DFT results

RuNi3Al4 (P4/mmm) | LDA (remark: doubtful: it includes the strain energy of another functional's geometry) | E_form -0.68 eV atom⁻¹
tetragonal Cu1 Mg2 S4 Sc1 (I4̄2m) | optB88-vdW | V/N 22.3 Å3/atom
trigonal Co8 Mo1 Nb2 Ta1 (P3m1) | r²SCAN | B0 213 GPa
NaAuC2 (P4/mmm), +2% biaxial strain in the (001) plane | SCAN+rVV10 | V/N 18.1 Å3/atom
tetragonal Al3 Co4 (I4/mmm) | PET-OMat-S (machine-learned potential) | V/N 12.2 Å3/atom
monoclinic B1 Cl5 H3 N1 Pb1 Si1 (P2₁/m) | rVV10 | mh* (harmonic average over directions) 2.938 m₀
B20 FeSi, -4.5% isotropic strain within the (110) plane | N12 | onset energy of strong light absorption (abs. coeff. 10/μm) 0.245 eV | optical reflectivity at a wavelength of 589 nm 48.16 % | 589 nm refractive index 3.872 | extinction coefficient κ (λ = 589 nm) 2.479 | 193 nm refractive index 2.840 | extinction coefficient κ (λ = 193 nm) 2.380
monoclinic C₁₆H₆S₆ (C2/c) | EV93 | mh* (harmonic average over directions) 1.542 m₀
Ta3TiC2Si2 (P3m1) | r2SCAN+SOC | density of electronic states g(E) within roughly 0.2 eV on either side of the Fermi level 0.360 states/eV per atom
tetragonal Hg1 Mg1 S4 Zn2 (I4̄2m) | MACE-MPA-0 (machine-learned potential) | elastic constant C44 33.46 GPa | νH 0.328 | longitudinal sound velocity vl (polycrystalline) 4.532 km s⁻¹ | polycrystalline transverse sound velocity 2.295 km s⁻¹ | θD from elastic constants 271.3 K
CuAu-ordered Ga2PAs (P-4m2), -1% biaxial strain in the (001) plane | GW (G0W0 from PBE) | computed band gap 1.62 eV; vs expt.: unstrained Ga2PAs (alloy, F-43m): band gap = 2.0 eV (300 K)
monoclinic Ge2 S5 (C2/m) | BLYP (remark: doubtful: it includes the strain energy of another functional's geometry) | E_form 0.11 eV atom⁻¹